compound & space group & system & functional & volume [Å³/atom] & expt. \\
\hline
tetragonal In₃Mg₂As₃ & P4mm, tetragonal & - & DFT-PBEsol & 21.5 & - \\
rhombohedral ZnGaInO₄ & R3m, rhombohedral & under uniaxial strain of -0.5% in the [112̄0] direction & PET-OMat-S (machine-learned potential) & 12.2 & - \\
hcp La & P6₃/mmc, hexagonal & +3% equibiaxial strain in (0001) & DFT (LDA) & 33.7 & unstrained La (Fm-3m): volume = 37.03 Å³/atom (diffraction) \\
cubic NbTiC₂ & Fd3̄m, cubic & - & DFT-PBEsol & 10.5 & - \\
orthorhombic ordered LiTa₀.₅Nb₀.₅O₃ & Pmm2, orthorhombic & - & DFT-PBEsol & 12.3 & - \\
triclinic SnZrMg₄Si₂N₈ & P1, triclinic & - & revTPSS & 12.4 & - \\
hexagonal Ga₃CoNd₈ & P6₃mc, hexagonal & - & DFT-PBE & 27.9 & - \\
trigonal ZrPCl & P3m1, trigonal & - & PET-OMat-S+D3(BJ) (machine-learned potential) & 22.7 & - \\
ZrWO5 & I4mm & - & DFT-r2SCAN & 19.6 & - \\
rhombohedral ZnGeN₂ & R3m, rhombohedral & under uniaxial strain of +1% in the [0001] direction & DFT-PBE & 12.2 & unstrained ZnGeN2 (Pna21): volume = 11.40 Å³/atom (diffraction) \\
wurtzite CdTe & P63mc & - & Stillinger-Weber (force field) & 34.0 & CdTe (F-43m): volume = 34.01 Å³/atom (diffraction) \\
orthorhombic Si₂CSn & Pmm2, orthorhombic & at p = 12 GPa & DFT-PBE & 16.0 & - \\
tetragonal InTl₂SbS₄ & P4̄2m, tetragonal & - & DFT-PBE & 30.2 & - \\
tetragonal SnHfPb₂O₆ & I4/m, tetragonal & - & MACE-MPA-0 (machine-learned potential) & 14.1 & - \\
orthorhombic MoHfN₂ & Pnnm, orthorhombic & under uniaxial strain of +0.5% in the [010] direction & DFT-PBEsol & 10.7 & - \\
AgCuAl2 & Pmm2 & +4.5% uniaxial strain along [001] & DFT-r2SCAN & 15.1 & - \\